Simulation summary

HSE06 hybrid DFT gives Nb15Co [Cmmm, no. 65] a density of states within about 0.4 eV of the Fermi level of 0.969 states/eV per atom.
vdW-DF2 predicts that BaGe6 [Cmcm, no. 63] has a density of states within about 0.4 eV of the Fermi level of 0.270 states/eV per atom.
r2SCAN+SOC predicts that Cu5Au2Al [I4/mmm, no. 139] (on the lattice of Cu5Zn2Al) has a density of states within about 0.2 eV of the Fermi level of 0.269 states/eV per atom.
BEEF-vdW predicts that InGa6P4Sb3 [Cm, no. 8] (remark: doubtful: it includes the strain energy of another functional's geometry) has a formation energy of -0.22 eV per atom.
r2SCAN meta-GGA predicts that Co4RhNiAl6 [Imm2, no. 44] (+0.5% uniaxial strain along [001]) has a magnetic moment of 0.19 μB per atom.
HSE03 gives LiSeAsO [Cm, no. 8] a computed smallest direct gap of 1.260 eV.
EAM (force field) predicts that Fe8Co [I4/mmm, no. 139] has an elastic constant C44 of 119.9 GPa, a Poisson's ratio (Hill average) of 0.305, a longitudinal speed of sound in a polycrystal of 5.883 km/s, a transverse speed of sound in a polycrystal of 3.118 km/s and an elastic Debye temperature of 457.6 K.
RPA@PBEsol predicts that MoFe3B4 [Pm] (remark: doubtful: it includes the strain energy of another functional's geometry) has a formation energy of -0.29 eV per atom.
DFT (PBEsol) predicts that Ag2CuRu2 [I4/mmm] has a bulk modulus of 180 GPa.
DFT-LDA predicts that hexagonal tungsten carbide has a volume of 10.1 Å³ per atom. In experiments on it, the volume is 10.32 Å³/atom (diffraction).
SevenNet-0 (machine-learned potential) gives PdZn7 [Fm-3m, no. 225] a volume of 14.6 Å³ per atom.
AM05 gives Mg2NiAl [P63/mmc] (+0.75% uniaxial strain along [1-100]) a density of states within about 0.2 eV of the Fermi level of 0.348 states/eV per atom.